DFT results

Experiment gives Nb3Al (Pm-3n) a formation enthalpy of -77 kJ/mol, or -0.2 eV/atom (powder, 298 K, Knudsen effusion vapour pressure). A15 Nb3Al (Pm-3n) was studied in MS2, where its formation energy per atom equals -0.2 eV atom⁻¹. As measured, BeH2 (Ibam) has a volume of 8.09 Å³/atom (diffraction). Within HSE06, α-beryllium dihydride (Ibam) is found to have a V/N of 8 Å3/atom. Within revPBE, orthorhombic perovskite sodium trifluoromanganate is found to have a formation energy per atom of -2.5 eV atom⁻¹. When TbPO4 (I41/amd) is measured, the formation enthalpy is -1969 kJ/mol (powder, 298.15 K, oxide-melt solution calorimetry). xenotime terbium orthophosphate was studied in vdW-DF2, where its formation energy per atom equals -3.2 eV atom⁻¹. As measured, HgBaSe2 (Pmc21) has a volume of 30.76 Å³/atom (153 K, diffraction). HgBaSe2 (Pmc21) was studied in BEEF-vdW, where its V/N equals 33 Å3/atom. In the lab, CaNb2O6 (Pbcn) shows a formation enthalpy of -2664 kJ/mol (powder, 298.15 K). columbite calcium metaniobate was studied in PBE, where its formation energy per atom equals -2.9 eV atom⁻¹. Measurements on Al0.5In0.5P (alloy, F-43m) find a smallest direct gap of 2.69 eV (film, 5 K). AlInP2 (I-42d) (geometry optimized with r2SCAN) was studied in G0W0@PBE, where its calculated electronic band gap equals 2.4 eV. Experiment gives MgF2 (P42/mnm) a = 4.64, c = 3.06 Å (rutile). rutile magnesium difluoride was studied in PBE, where its cell parameter a equals 4.701 angstrom and its lattice constant c equals 3.095 angstrom.